Calculated properties

crystal; symmetry; method; result; observed
NaYBe4N4; #140; r2SCAN+rVV10; heat of formation -1.24 eV per atom; -
fcc Ca; #225; DFT-r2SCAN; V/N 43.1 Å^3/atom; volume 43.34 Å³/atom (diffraction)
CaSO4; P6222; DFT-r2SCAN; V/N 14.8 Å^3/atom; volume 14.72 Å³/atom (diffraction)
HfTi2Ni9; #123; DFT-r2SCAN; heat of formation -0.45 eV per atom; -
CeRu3Ge2; #191; DFT-PBE; V/N 17.3 Å^3/atom; -
LiRhSe2; #58; r2SCAN+rVV10; "volumetric mass density 6.65 g cm⁻³; cohesive energy Ec 3.95 eV per atom; Fermi-level density of states 0.336 per eV per atom"; -
NaBe(SO4)(OH); #14; r2SCAN+rVV10; heat of formation -1.95 eV per atom; -
NaAgHg2F6; #146; DFT-r2SCAN; net magnetization 0.00 μB/atom; -